First-principles data

## CoAgCu (C2/m)
DFT-PBEsol results
remark: without LO-TO splitting
highest zone-center phonon: 254 cm⁻¹

## CuFeSb (P4/nmm)
PET-OMat-S (machine-learned potential) results
remark: without LO-TO splitting
highest zone-center phonon: 237 cm⁻¹

## YScAs (P4/nmm)
PET-MAD-S 1.6 (machine-learned potential) results
remark: without LO-TO splitting
highest zone-center phonon: 287 cm⁻¹

## Co3Ni3Cu (P63/m)
EAM (force field) results
remark: without LO-TO splitting
highest zone-center phonon: 309 cm⁻¹

## CoNiCu2 (R3m)
DFT-PBEsol results
remark: without LO-TO splitting
highest zone-center phonon: 294 cm⁻¹

## Sc2HfGe2 (P4/mbm)
PET-OMAD-S (machine-learned potential) results
remark: without LO-TO splitting
highest zone-center phonon: 263 cm⁻¹

## LaPtAlSi2 (I4mm)
PET-OMAD-S (machine-learned potential) results
remark: without LO-TO splitting
highest zone-center phonon: 367 cm⁻¹

## ZrS2Br2 (C2/m)
SevenNet-0+D3(BJ) (machine-learned potential) results
remark: without LO-TO splitting
highest zone-center phonon: 538 cm⁻¹

## Ti3TaSn2 (P-3m1)
SevenNet-l3i5 (machine-learned potential) results
remark: without LO-TO splitting
highest zone-center phonon: 263 cm⁻¹

## V2MoMn (F-43m)
DFT-PBEsol results
remark: without LO-TO splitting
highest zone-center phonon: 308 cm⁻¹

## BiNbO4 (I41/a)
MACE-MPA-0 (machine-learned potential) results
remark: without LO-TO splitting
highest zone-center phonon: 722 cm⁻¹
experiment: BiNbO4 (Pnna): highest zone-centre phonon = 894 cm⁻¹ (powder, Raman scattering at room temperature)

## Mn2Fe4Co (R3m)
MEAM (force field) results
remark: without LO-TO splitting
highest zone-center phonon: 287 cm⁻¹

## HfPdIn (P-62m)
PET-OMAD-S (machine-learned potential) results
remark: without LO-TO splitting
highest zone-center phonon: 205 cm⁻¹

## Y5PdIn4 (P4/mmm)
PET-OMAD-S (machine-learned potential) results
remark: without LO-TO splitting
highest zone-center phonon: 162 cm⁻¹

## MoCo2Al (Fm-3m)
EAM (force field) results
remark: without LO-TO splitting
highest zone-center phonon: 284 cm⁻¹

## WMo3C4 (Pmn21)
PET-OMAD-S (machine-learned potential) results
remark: without LO-TO splitting
highest zone-center phonon: 749 cm⁻¹

## BaCa2Zn2Ga2 (R-3m)
DFT-PBEsol results
remark: without LO-TO splitting
highest zone-center phonon: 195 cm⁻¹

## VNi (P4/nmm)
PET-OMat-S (machine-learned potential) results
remark: without LO-TO splitting
highest zone-center phonon: 315 cm⁻¹

## Pb4SSe3 (C2/m)
DFT (LDA) results
remark: without LO-TO splitting
highest zone-center phonon: 185 cm⁻¹

## Fe2Pd8Ag (C2/m)
EAM (force field) results
remark: without LO-TO splitting
highest zone-center phonon: 217 cm⁻¹

## Ti4AuAsN2 (P-6m2)
DFT-PBEsol results
remark: without LO-TO splitting
highest zone-center phonon: 579 cm⁻¹

## MoBiO4 (Pnc2)
DFT-PBEsol results
remark: without LO-TO splitting
highest zone-center phonon: 721 cm⁻¹

## In4PAs3 (Pmn21)
PET-MAD-S 1.6 (machine-learned potential) results
remark: without LO-TO splitting
highest zone-center phonon: 316 cm⁻¹

## CoNiCu3 (I4mm)
EAM (force field) results
remark: without LO-TO splitting
highest zone-center phonon: 289 cm⁻¹

## Sr4IrPd (C2/c)
PET-MAD-S 1.6 (machine-learned potential) results
remark: without LO-TO splitting
highest zone-center phonon: 170 cm⁻¹

## Ti2Pt3 (Cmcm)
MEAM (force field) results
remark: without LO-TO splitting
highest zone-center phonon: 303 cm⁻¹

## Ti2IrO5 (C2/m)
MACE-MPA-0 (machine-learned potential) results
remark: without LO-TO splitting
highest zone-center phonon: 651 cm⁻¹

## Co2PtPd (P4/mmm)
SevenNet-l3i5 (machine-learned potential) results
remark: without LO-TO splitting
highest zone-center phonon: 270 cm⁻¹

## CoPd4Ni3 (P3m1)
PET-OMat-S (machine-learned potential) results
remark: without LO-TO splitting
highest zone-center phonon: 276 cm⁻¹

## Cu5Si (P-62m)
DFT-PBEsol results
remark: without LO-TO splitting
highest zone-center phonon: 303 cm⁻¹

## Zr2Zn3 (Fdd2)
DFT-PBEsol results
remark: without LO-TO splitting
highest zone-center phonon: 253 cm⁻¹

## TiAu3Zn3 (R-3)
MACE-MPA-0 (machine-learned potential) results
remark: without LO-TO splitting
highest zone-center phonon: 197 cm⁻¹